Calculated properties

ferroelectric LiTaO₃ in R3c, #161 by DFT (PBEsol) => modulus of rigidity (Hill average) 91.41 GPa, isotropic Young's modulus in the Voigt–Reuss–Hill (VRH) scheme 222.3 GPa, elastic modulus C11 234.8 GPa, elastic modulus C12 50.45 GPa, elastic modulus C13 85.26 GPa, elastic modulus C33 275.0 GPa; vs lab value: shear modulus 92.02 GPa (trigonal, 298 K, Hill average of measured adiabatic single-crystal elastic constants), Young's modulus 200 GPa (approximate value), C11 233 GPa (296 K, ultrasonic velocities), C12 47 GPa (single crystal, 298 K, constant field), C13 80 GPa (trigonal, single crystal, constant electric field), C33 275 GPa (trigonal, single crystal, constant electric field)
Al1 Ga1 Pb1 Te4 in P4/nbm, #125 by MACE-MPA-0 (machine-learned potential) => modulus of rigidity (Hill average) 11.22 GPa, isotropic Young's modulus in the Voigt–Reuss–Hill (VRH) scheme 29.41 GPa, elastic modulus C11 31.64 GPa, elastic modulus C12 23.83 GPa, elastic modulus C13 15.36 GPa, elastic modulus C33 64.43 GPa
RhPtAl2 in Cmmm by MACE-MPA-0 (machine-learned potential) => modulus of rigidity (Hill average) 44.35 GPa, isotropic Young's modulus in the Voigt–Reuss–Hill (VRH) scheme 123.6 GPa, Voigt-Reuss-Hill Poisson ratio ν_VRH 0.393, speed of sound (longitudinal, polycrystalline) 4.934 km/s, shear sound speed (polycrystalline) 2.071 km/s, Θ_D (elastic) 288.4 K
Ba1 O1 in F4̄3m, #216 by DFT (PBEsol) => modulus of rigidity (Hill average) 9.78 GPa, isotropic Young's modulus in the Voigt–Reuss–Hill (VRH) scheme 27.67 GPa, ΔE relative to P63/mmc 63.32 meV/atom, Voigt-Reuss-Hill Poisson ratio ν_VRH 0.415; vs lab value: Ba1 O1 (Fm-3m): shear modulus 36.7 GPa, Poisson's ratio 0.297 (isotropic average of measured elastic constants)
N3 Nb1 Ta2 in Ima2, #46 by PET-OMat-S (machine-learned potential) => modulus of rigidity (Hill average) 175.9 GPa, isotropic Young's modulus in the Voigt–Reuss–Hill (VRH) scheme 441.7 GPa, Voigt-Reuss-Hill Poisson ratio ν_VRH 0.255, speed of sound (longitudinal, polycrystalline) 6.732 km/s, shear sound speed (polycrystalline) 3.859 km/s, Θ_D (elastic) 563.2 K
rutile-type SiO₂ by r2SCAN meta-GGA => modulus of rigidity (Hill average) 228.1 GPa, isotropic Young's modulus in the Voigt–Reuss–Hill (VRH) scheme 550.2 GPa, elastic modulus C11 457.1 GPa, elastic modulus C12 206.0 GPa, elastic modulus C13 194.0 GPa; vs lab value: shear modulus 220 GPa (stishovite (rutile structure), 298 K, isotropic average), Young's modulus 536.2 GPa (single crystal, Hill average of measured single-crystal constants), C11 453 GPa (stishovite (rutile structure), 298 K), C12 211 GPa (stishovite (rutile structure), 298 K), C13 203 GPa (stishovite (rutile structure), 298 K)
Cd1 S1 Te4 Zn4 in I4̄, #82 by PET-MAD-S 1.6 (machine-learned potential) => modulus of rigidity (Hill average) 22.73 GPa, isotropic Young's modulus in the Voigt–Reuss–Hill (VRH) scheme 59.02 GPa, elastic modulus C11 73.23 GPa, elastic modulus C12 33.37 GPa, elastic modulus C13 39.13 GPa, elastic modulus C33 69.21 GPa
ScHf3C2S2 in P3m1 by SevenNet-0 (machine-learned potential) => modulus of rigidity (Hill average) 81.46 GPa, isotropic Young's modulus in the Voigt–Reuss–Hill (VRH) scheme 209.0 GPa, elastic modulus C11 253.3 GPa, elastic modulus C12 89.89 GPa, elastic modulus C13 116.0 GPa, elastic modulus C33 304.5 GPa
S2 Se4 Si1 Sn2 in P3m1, #156 by rVV10 => modulus of rigidity (Hill average) 17.95 GPa, isotropic Young's modulus in the Voigt–Reuss–Hill (VRH) scheme 46.18 GPa, elastic modulus C11 101.2 GPa, elastic modulus C12 37.95 GPa, elastic modulus C13 17.10 GPa
Ga4AlAs2P3 in Imm2 by PET-OMat-S (machine-learned potential) => modulus of rigidity (Hill average) 44.27 GPa, isotropic Young's modulus in the Voigt–Reuss–Hill (VRH) scheme 109.6 GPa, Voigt-Reuss-Hill Poisson ratio ν_VRH 0.237, H_V (empirical estimate) 6.685 GPa, speed of sound (longitudinal, polycrystalline) 5.565 km/s, shear sound speed (polycrystalline) 3.265 km/s
Cu2 Pd5 Pt1 in I4/mmm, #139 by PET-OMat-S (machine-learned potential) => modulus of rigidity (Hill average) 53.34 GPa, isotropic Young's modulus in the Voigt–Reuss–Hill (VRH) scheme 144.9 GPa, highest Γ-point phonon frequency of the simulation cell 222.8 cm-1, mixing energy relative to Pt₃Cu and Pd₃Cu in the P4/mmm structure -11.76 meV/atom, Voigt-Reuss-Hill Poisson ratio ν_VRH 0.359, speed of sound (longitudinal, polycrystalline) 4.443 km/s
Cl6 Cs2 Li1 Rh1 in P3̄m1, #164 by vdW-DF3-opt2 => modulus of rigidity (Hill average) 9.80 GPa, isotropic Young's modulus in the Voigt–Reuss–Hill (VRH) scheme 25.05 GPa, elastic modulus C11 37.28 GPa, elastic modulus C12 12.51 GPa, elastic modulus C13 6.86 GPa
Ir1 Nb8 in I4/mmm, #139 by SevenNet-l3i5 (machine-learned potential) => modulus of rigidity (Hill average) 23.89 GPa, isotropic Young's modulus in the Voigt–Reuss–Hill (VRH) scheme 68.92 GPa, elastic modulus C11 253.9 GPa, elastic modulus C12 171.5 GPa, elastic modulus C13 175.7 GPa, elastic modulus C33 239.7 GPa
BaIn2Te2Se2 in C2 by BEEF-vdW => modulus of rigidity (Hill average) 12.00 GPa, isotropic Young's modulus in the Voigt–Reuss–Hill (VRH) scheme 30.11 GPa, highest Γ-point phonon frequency of the simulation cell 204.1 cm-1, mixing energy relative to BaIn₂Te₄ and BaIn₂Se₄ in the I422 structure 11.98 meV/atom, Voigt-Reuss-Hill Poisson ratio ν_VRH 0.254, speed of sound (longitudinal, polycrystalline) 2.687 km/s
Cd3Y6Al2In in Immm by PET-OMat-S (machine-learned potential) => modulus of rigidity (Hill average) 29.84 GPa, isotropic Young's modulus in the Voigt–Reuss–Hill (VRH) scheme 76.48 GPa, Voigt-Reuss-Hill Poisson ratio ν_VRH 0.282, speed of sound (longitudinal, polycrystalline) 4.165 km/s, shear sound speed (polycrystalline) 2.296 km/s, Θ_D (elastic) 259.1 K
Cs3 S2 Se2 Ta1 in Fmm2, #42 by DFT (PBEsol) => modulus of rigidity (Hill average) 5.93 GPa, isotropic Young's modulus in the Voigt–Reuss–Hill (VRH) scheme 15.80 GPa, Voigt-Reuss-Hill Poisson ratio ν_VRH 0.331, speed of sound (longitudinal, polycrystalline) 2.304 km/s, shear sound speed (polycrystalline) 1.157 km/s
Au1 Ca2 Sb1 in Fm3̄m, #225 by r2SCAN meta-GGA => modulus of rigidity (Hill average) 28.82 GPa, isotropic Young's modulus in the Voigt–Reuss–Hill (VRH) scheme 72.31 GPa, elastic modulus C11 105.6 GPa, elastic modulus C12 20.83 GPa, elastic modulus C44 22.17 GPa
Pb4 S1 Sn1 Te4 in R3̄m, #166 by PET-OMat-S (machine-learned potential) => modulus of rigidity (Hill average) 19.48 GPa, isotropic Young's modulus in the Voigt–Reuss–Hill (VRH) scheme 50.22 GPa, elastic modulus C11 64.46 GPa, elastic modulus C12 23.16 GPa, elastic modulus C13 32.26 GPa, elastic modulus C33 52.77 GPa
Cd3 Mg1 S6 Zn2 in P3m1, #156 by PET-MAD-S 1.6 (machine-learned potential) => modulus of rigidity (Hill average) 19.62 GPa, isotropic Young's modulus in the Voigt–Reuss–Hill (VRH) scheme 53.32 GPa, elastic modulus C11 87.67 GPa, elastic modulus C12 49.75 GPa, elastic modulus C13 45.82 GPa, elastic modulus C33 110.9 GPa
Cu2 Sn1 Zr1 in P6₃/mmc, #194 by MACE-MPA-0 (machine-learned potential) => modulus of rigidity (Hill average) 38.02 GPa, isotropic Young's modulus in the Voigt–Reuss–Hill (VRH) scheme 103.8 GPa, elastic modulus C11 176.6 GPa, elastic modulus C12 135.3 GPa, elastic modulus C13 77.90 GPa, elastic modulus C33 214.6 GPa
ZrSi2C3 in Pmm2 by DFT (PBEsol) => modulus of rigidity (Hill average) 60.32 GPa, isotropic Young's modulus in the Voigt–Reuss–Hill (VRH) scheme 163.1 GPa, Voigt-Reuss-Hill Poisson ratio ν_VRH 0.352, speed of sound (longitudinal, polycrystalline) 7.943 km/s, shear sound speed (polycrystalline) 3.800 km/s, Θ_D (elastic) 553.4 K
Hf2 Sb1 Ti1 in P4/mmm, #123 by PET-OMat-S (machine-learned potential) => modulus of rigidity (Hill average) 49.46 GPa, isotropic Young's modulus in the Voigt–Reuss–Hill (VRH) scheme 129.3 GPa, elastic modulus C11 149.5 GPa, elastic modulus C12 111.1 GPa, elastic modulus C13 71.24 GPa, elastic modulus C33 199.4 GPa
Ge3 Hf2 N8 Si1 in C2/m, #12 by SevenNet-l3i5 (machine-learned potential) => modulus of rigidity (Hill average) 110.0 GPa, isotropic Young's modulus in the Voigt–Reuss–Hill (VRH) scheme 276.9 GPa, highest Γ-point phonon frequency of the simulation cell 789.8 cm-1, mixing energy relative to Si₃Ge₃N₈ and Hf₃Ge₃N₈ in the R3̄m structure 90.78 meV/atom, Voigt-Reuss-Hill Poisson ratio ν_VRH 0.259, speed of sound (longitudinal, polycrystalline) 6.648 km/s
Ag2 Ca1 Cl6 Ge1 in R3, #146 by DFT (PBEsol) => modulus of rigidity (Hill average) 7.92 GPa, isotropic Young's modulus in the Voigt–Reuss–Hill (VRH) scheme 22.32 GPa, elastic modulus C11 51.46 GPa, elastic modulus C12 35.46 GPa, elastic modulus C13 36.59 GPa
K1 Sc1 Te2 in R3m, #160 by SevenNet-0 (machine-learned potential) => modulus of rigidity (Hill average) 4.79 GPa, isotropic Young's modulus in the Voigt–Reuss–Hill (VRH) scheme 13.43 GPa, elastic modulus C11 35.22 GPa, elastic modulus C12 13.84 GPa, elastic modulus C13 14.81 GPa, elastic modulus C33 50.99 GPa
SrCd2F6 in P-31m by PET-MAD-S 1.6+D3(BJ) (machine-learned potential) => modulus of rigidity (Hill average) 16.01 GPa, isotropic Young's modulus in the Voigt–Reuss–Hill (VRH) scheme 44.09 GPa, elastic modulus C11 93.62 GPa, elastic modulus C12 65.45 GPa, elastic modulus C13 55.98 GPa, elastic modulus C33 53.24 GPa
Co2 Fe1 Pb1 in Fm3̄m, #225 by SevenNet-0 (machine-learned potential) => modulus of rigidity (Hill average) 22.96 GPa, isotropic Young's modulus in the Voigt–Reuss–Hill (VRH) scheme 65.79 GPa, elastic modulus C11 177.4 GPa, elastic modulus C12 155.2 GPa, elastic modulus C44 37.14 GPa, Voigt-Reuss-Hill Poisson ratio ν_VRH 0.433
Al2 Ga1 Sb3 in Imm2, #44 by r2SCAN meta-GGA => modulus of rigidity (Hill average) 32.94 GPa, isotropic Young's modulus in the Voigt–Reuss–Hill (VRH) scheme 82.40 GPa, Voigt-Reuss-Hill Poisson ratio ν_VRH 0.251, H_V (empirical estimate) 4.974 GPa, speed of sound (longitudinal, polycrystalline) 4.635 km/s
Mg2Zn2Se3Te in Cm by MACE-MPA-0 (machine-learned potential) => modulus of rigidity (Hill average) 17.51 GPa, isotropic Young's modulus in the Voigt–Reuss–Hill (VRH) scheme 46.35 GPa, highest Γ-point phonon frequency of the simulation cell 285.8 cm-1, mixing energy relative to Zn₄Se₃Te and Mg₄Se₃Te in the Cm structure 36.30 meV/atom, Voigt-Reuss-Hill Poisson ratio ν_VRH 0.324, speed of sound (longitudinal, polycrystalline) 4.018 km/s
Mo4 Nb2 Ta1 in R3m, #160 by SevenNet-l3i5 (machine-learned potential) => modulus of rigidity (Hill average) 39.24 GPa, isotropic Young's modulus in the Voigt–Reuss–Hill (VRH) scheme 111.5 GPa, elastic modulus C11 285.1 GPa, elastic modulus C12 213.1 GPa, elastic modulus C13 203.2 GPa, elastic modulus C33 282.9 GPa
Bi2 La1 P1 Sb1 Y3 in Pm, #6 by PET-MAD-S 1.6 (machine-learned potential) => modulus of rigidity (Hill average) 32.51 GPa, isotropic Young's modulus in the Voigt–Reuss–Hill (VRH) scheme 81.44 GPa, highest Γ-point phonon frequency of the simulation cell 219.0 cm-1, mixing energy relative to La₄PSbBi₂ and Y₄PSbBi₂ in the P2/m structure 0.897 meV/atom, Voigt-Reuss-Hill Poisson ratio ν_VRH 0.253, speed of sound (longitudinal, polycrystalline) 3.820 km/s
TaNb2Al9 in Fmmm by PET-MAD-S 1.6 (machine-learned potential) => modulus of rigidity (Hill average) 98.89 GPa, isotropic Young's modulus in the Voigt–Reuss–Hill (VRH) scheme 234.4 GPa, Voigt-Reuss-Hill Poisson ratio ν_VRH 0.185, speed of sound (longitudinal, polycrystalline) 6.906 km/s, shear sound speed (polycrystalline) 4.292 km/s, Θ_D (elastic) 562.3 K